Crystal & Space group & Case & Theory & Result & experiment \\
\hline
cesium cadmium bismuth chloride CsCdBiCl$_6$ & P312 & - & HSE & calculated minimum direct energy gap 5.099 eV; G$_{Hill}$ 4.81 GPa; isotropic Young's modulus in the Voigt–Reuss–Hill (VRH) scheme 12.84 GPa; C$_{11}$ 25.82 GPa; C$_{12}$ 14.84 GPa; C$_{13}$ 8.77 GPa & - \\
PbCd2SSe2 & P-3m1 & - & HSE & calculated minimum direct energy gap 1.633 eV & - \\
diamond-cubic Ge & Fd-3m & at 2 GPa & HSE & calculated minimum direct energy gap 1.049 eV & - \\
LaAlTe2 & Pm & - & SCAN0 & calculated minimum direct energy gap 1.625 eV & - \\
ZnSrTeO$_5$ & C2/c & - & DFT-LDA & calculated minimum direct energy gap 1.826 eV & - \\
ordered Cs$_{0.5}$Rb$_{2.5}$AuBr$_2$ & C2/m & -1.5% biaxial strain parallel to (001), zero out-of-plane strain & GW (G0W0@r2SCAN) & calculated minimum direct energy gap 5.478 eV & - \\
AlGa$_2$B$_2$N$_5$ & Imm2 & at a pressure of 4 GPa & MS-PBEl & calculated minimum direct energy gap 3.253 eV & - \\
lead cadmium selenide PbCd$_2$Se$_3$ & Imm2 & - & HSE & calculated minimum direct energy gap 2.389 eV & - \\
gallium aluminum phosphide GaAl$_2$P$_3$ & P3m1 & at a pressure of 1.5 GPa & HSEsol & calculated minimum direct energy gap 3.033 eV & - \\
Cd2ZnSe3 & Imm2 & - & GGA-PBEsol & calculated minimum direct energy gap 0.621 eV & Cd2ZnSe3 (alloy, P63mc): band gap 1.99 eV (295 K, photoluminescence) \\
strontium yttrium fluoride SrY$_2$F$_8$ & C2/m & -1.5% uniaxial strain parallel to [001] & LDA (VWN) & calculated minimum direct energy gap 7.000 eV & - \\
GeSi3 & Pmma & -1% uniaxial strain along [100] & GGA-PBEsol & calculated minimum direct energy gap 0.402 eV & - \\